compound & symmetry & case & experiment & functional & remark & volume [Å3/atom] \\
\hline
Ge1 Ni1 Pd1 Si1 & Pm, monoclinic & -2% uniaxial strain parallel to [100] & - & r²SCAN & - & 14.0 \\
face-centered cubic magnesium & - & - & Mg (P63/mmc): volume = 23.79 Å³/atom (diffraction) & r²SCAN & - & 22.6 \\
titanium dioxide-II & - & -0.5% (010) biaxial strain & unstrained TiO2 (P42/mnm): volume = 10.40 Å³/atom (diffraction) & PET-MAD-S 1.6+D3(BJ) (machine-learned potential) & - & 10.1 \\
C15 LaIr$_{2}$ & - & -1.5% (001) biaxial strain & unstrained LaIr2 (Fd-3m): volume = 18.92 Å³/atom (diffraction) & GGA-PBE & - & 19.0 \\
Cd1 O4 Zn3 & Cm, monoclinic & +2% uniaxial strain parallel to [100] & - & PBE+D3(BJ) & - & 13.3 \\
Ti4HfCN4 & R3m & -2.25% biaxial strain in the (0001) plane & - & r2SCAN+SOC & - & 9.8 \\
Hf2SSe3 & P3m1 & -1% biaxial strain in the (0001) plane & - & rev-vdW-DF2 & - & 24.0 \\
HfSiC2 & P63mc & - & - & GGA-PBEsol & - & 13.0 \\
AlCu & R-3m & - & AlCu (C2/m): volume = 14.03 Å³/atom (diffraction) & GGA-PBE & - & 14.0 \\
C1 Mo1 V1 & P3m1, trigonal & -0.5% (11-20) biaxial strain & - & r²SCAN & - & 11.6 \\
tetragonal STO & I4/mcm, tetragonal & -1% (001) biaxial strain & unstrained SrTiO3 (I4/mcm): volume = 11.84 Å³/atom (diffraction) & GGA-PBE & - & 12.1 \\
cotunnite-type barium hydride & - & - & volume = 18.54 Å³/atom (diffraction) & r²SCAN & - & 18.4 \\
cesium silver bismuth bromide (Cs$_{2}$AgBiBr$_{6}$) & P4/mmm, tetragonal & - & - & PET-OMat-S (machine-learned potential) & - & 39.3 \\
tetradymite-type Sb$_{2}$SeTe$_{2}$ & - & +0.8% (0001) biaxial strain & unstrained Sb2SeTe2 (R-3m): volume = 30.32 Å³/atom (302 K, diffraction) & vdW-DF-C09 & - & 31.0 \\
Co3 N1 Tl1 & Pm-3m, cubic & FM spin arrangement & - & GGA-PBEsol & - & 11.2 \\
BaAu4P2 & R-3m & - & - & PET-OMAD-S (machine-learned potential) & - & 20.1 \\
Ga3 In1 O6 & R3, rhombohedral & - & - & MACE-MPA-0 (machine-learned potential) & - & 10.7 \\
tungsten(VI) oxide (WO$_{3}$) & P-42$_{1}$m, tetragonal & - & WO3 (P21/c): volume = 13.24 Å³/atom (diffraction) & PET-OMat-S (machine-learned potential) & doubtful & 14.4 \\
C2 Hf3 & P6$_{3}$/mmc, hexagonal & - & - & r²SCAN & - & 15.1 \\
B2 ruthenium monosilicide & - & - & - & r²SCAN & - & 12.3 \\
Br1 Cl2 Cs1 Pb1 & P4/mmm, tetragonal & - & - & rSCAN & - & 37.9 \\
Pb2 S1 Se1 & P2/m, monoclinic & +1% (010) biaxial strain & - & GGA-PBEsol & - & 27.4 \\
Cd3 Hg1 Se6 Zn2 & P3m1, trigonal & +0.75% (0001) biaxial strain & - & GGA-PBE & - & 28.0 \\
BiSbSe3 & C2 & - & - & PBEsol+D3(BJ) & - & 25.0 \\
Li1 Nb1 Se3 & R-3c, rhombohedral & at 16 GPa & - & GGA-PBE & - & 19.2 \\
Al1 B1 N2 & P-3m1, trigonal & - & - & rVV10 & - & 11.2 \\
Ba4 Br4 Ge1 & P-43m, cubic & - & - & SCAN & - & 47.5 \\
Mo1 S2 Se2 Ta1 & P3m1, trigonal & - & - & LDA & - & 18.8 \\
CuAu-ordered AlGaN$_{2}$ & - & -2% (001) biaxial strain & - & LDA & - & 10.7 \\
S1 Se3 Ta1 W1 & P3m1, trigonal & - & - & rVV10 & - & 21.3 \\
LiBiO3 & R-3c & -2% biaxial strain in the (0001) plane & - & GGA-PBEsol & - & 11.7 \\
Si1 Sn1 & P6$_{3}$mc, hexagonal & +2% uniaxial strain parallel to [1-100] & - & PET-MAD-S 1.6 (machine-learned potential) & - & 27.7 \\